Computed values

Within r2SCAN, BaGa$_2$Se$_4$ (space group Cccm) is found to have an electronic permittivity by r2SCAN of 5.50.
The (0001) facet of Li$_4$CdB$_4$ (space group P$\bar{3}$m1) was studied in r2SCAN, where its surface energy equals 0.23 J/m2.
Within r2SCAN+rVV10, GaAlSiO$_4$ (space group P6$_3$) is found to have a density of 3.16 g/cm³ and a cohesive energy of 5.87 eV/atom.
Within r2SCAN, PtO2 (space group C2/m) is found to have a formation energy of -0.59 eV/atom. In the lab, PtO2 (phase not stated) shows a formation enthalpy of -134 kJ/mol (298 K).
ZrPt2Zn (space group Fm-3m) was studied in r2SCAN, where its share of sunlight that a flat surface absorbs equals 35 %, its plasmonic quality −ε1/ε2 at 633 nm equals 0.76, its reflectance at 633 nm equals 55 %, its transmittance of daylight through a film 10 nm thick equals 53 %, its contrast of the reflectance between polarisations at 633 nm equals 0 points and its ratio of the second-greatest to the greatest of the three principal plasma energies equals 1.
Na6Pd2As (space group P-62m) was studied in r2SCAN, where its density equals 3.67 g/cm³, its energy above competing phases equals 158 meV/atom, its cohesive energy equals 2.10 eV/atom and its states at Fermi level equals 0.22 per eV per atom.
thorium disilicide (ThSi$_2$) (space group P6/mmm) was studied in PBEsol, where its rise of pressure for each kelvin at fixed volume and 300 K by PBEsol equals 3.66 MPa/K and its absolute value of the mean linear thermal expansion at 300 K by PBEsol equals 10.6 10⁻⁶/K.
ZnGeBr$_2$F$_2$ (space group C2) was studied in r2SCAN+rVV10, where its volume equals 24.1 Å³/atom.
Within HSE06, cesium zinc orthophosphate (CsZnPO$_4$) (space group Pna2$_1$) is found to have a magnetic moment of 0.00 μB/atom.
NaPt (space group P6$_3$/mmc) was studied in r2SCAN, where its volume equals 16.5 Å³/atom.
RbNa$_2$BN$_2$ (space group Immm) was studied in r2SCAN, where its static dielectric constant equals 12.0.
Within r2SCAN, scandium orthoniobate (ScNbO$_4$) (space group C2) is found to have a formation energy of -3.32 eV/atom.
Within a calculation of effective masses (r2SCAN on HSE06's structure, without spin-orbit coupling), HgTaO$_3$ (space group C2/m) is found to have a hole mass in the lightest direction of 0.82 mₑ, a hole mass in the heaviest direction of 11.12 mₑ, a holes' distance to the next band at their edge of 0.75 eV, an electrons' least distance to the next band, among the states near their edge of 0.95 eV and a holes' least distance to the next band, among the states near their edge of 0.60 eV.
Within r2SCAN, K$_2$CuNbSe$_4$ (space group Fddd) is found to have an electronic permittivity of 5.07.
Cs$_2$CdTiSe$_4$ (space group Fddd) was studied in an optimally tuned hybrid (PBE-based), where its tuned share of exact exchange at short range equals 35.8 % and its spread of the Wannier function that it's tuned on equals 6.29 Å².
hexagonal cupric sulfide was studied in r2SCAN+rVV10, from the optical spectrum, where its plasma energy of the free electrons equals 3.47 eV. In experiments on CuS (P63/mmc), the plasma energy is 4.02 eV (nanostructure, Drude fit).